{"formula": "paraelectric antimony sulphoiodide", "sg": "Pnma", "xc": "optB86b-vdW", "volume per atom [Å^3/atom]": 29.7, "experiment": "volume 29.73 Å³/atom (diffraction)"}
{"formula": "BaCaPb", "sg": "P63/mmc", "xc": "DFT (r2SCAN)", "volume per atom [Å^3/atom]": 38.2}